orthorhombic Co$_3$GeSi$_2$ [Cmmm]
functional: DFT (PBEsol)
volume: 11 Å³ per atom

trigonal Ga$_3$In$_5$Se$_6$S$_2$ [P3m1]
functional: PBE+D3(BJ)
volume: 27 Å³ per atom

rhombohedral SnCd$_2$SiO$_6$ [R3]
functional: r2SCAN meta-GGA
volume: 12 Å³ per atom

orthorhombic zirconium orthogermanate [Pmn2$_1$]
functional: DFT (PBE)
volume: 11 Å³ per atom
measured: ZrGeO4 (I41/a): volume = 10.41 Å³/atom (diffraction)

cubic sodium lanthanum titanate [Fm$\bar{3}$m]
functional: r2SCAN meta-GGA
volume: 12 Å³ per atom

ZnGeN2 [P21/c]
functional: vdW-DF-cx
volume: 12 Å³ per atom
measured: ZnGeN2 (Pna21): volume = 11.40 Å³/atom (diffraction)

cubic AlFe$_2$W [Fm$\bar{3}$m]
functional: SevenNet-0 (machine-learned potential)
remark: not the ground state
volume: 13 Å³ per atom

orthorhombic CdNiO$_4$ [Imma], pressure: 3 GPa
functional: PET-OMAD-S (machine-learned potential)
volume: 13 Å³ per atom

Sr4BiSb [Cmcm]
functional: MACE-MPA-0 (machine-learned potential)
volume: 39 Å³ per atom

monoclinic TiWZr$_2$Si$_4$ [Pm]
functional: SevenNet-0 (machine-learned potential)
volume: 16 Å³ per atom

tetragonal copper zinc tin sulphide [I$\bar{4}$], (001) plane strained biaxially by +1%
functional: DFT (PBE)
volume: 21 Å³ per atom
measured: unstrained Cu2ZnSnS4 (I-4): volume = 20.02 Å³/atom (293 K, diffraction)

zinc-blende CdS [F-43m]
functional: r2SCAN meta-GGA
volume: 25 Å³ per atom
measured: volume = 24.81 Å³/atom (diffraction)

zinc-blende CdTe [F-43m]
functional: Stillinger-Weber (force field)
volume: 34 Å³ per atom
measured: volume = 34.01 Å³/atom (diffraction)

rhombohedral GaInO$_3$ [R3c], (11$\bar{2}$0) plane strained biaxially by -1.6%
functional: DFT-LDA
volume: 11 Å³ per atom
measured: unstrained GaInO3 (P63/mmc): volume = 11.42 Å³/atom (diffraction)

tetragonal SnPb$_4$Se$_5$ [I4/mmm], (001) plane strained biaxially by +1%
functional: PET-OMAD-S (machine-learned potential)
volume: 29 Å³ per atom

L12 Ni$_3$Au
functional: WC
volume: 12 Å³ per atom

cubic thallium hexachlorostannate [Fm$\bar{3}$m]
functional: MACE-MPA-0 (machine-learned potential)
volume: 30 Å³ per atom
measured: volume = 27.53 Å³/atom (diffraction)

GeSiN2O [P21], -2% biaxial strain in the (100) plane
functional: MACE-MPA-0 (machine-learned potential)
volume: 13 Å³ per atom

monoclinic SnSi$_2$ [Cm]
functional: DFT-LDA
volume: 24 Å³ per atom

monoclinic Ni$_5$PtCo$_3$Fe$_3$ [Pm], [001] axis strained uniaxially by -1.2%
functional: PET-OMat-S (machine-learned potential)
volume: 11 Å³ per atom

hexagonal MoWC$_2$ [P6$_3$/mmc], (0001) plane strained biaxially by +0.75%
functional: PET-OMat-S (machine-learned potential)
volume: 11 Å³ per atom

cubic aluminium nitride [F$\bar{4}$3m]
functional: PW91
volume: 11 Å³ per atom
measured: AlN (P63mc): volume = 10.43 Å³/atom (diffraction)

orthorhombic TiLaNO$_2$ [I2$_1$2$_1$2$_1$]
functional: DFT (PBE)
volume: 13 Å³ per atom

51R-SiC [R3m], -0.75% uniaxial strain along [0001]
functional: r2SCAN meta-GGA
volume: 10 Å³ per atom
measured: unstrained SiC (51-layer polytype, R3m): volume = 10.34 Å³/atom (diffraction)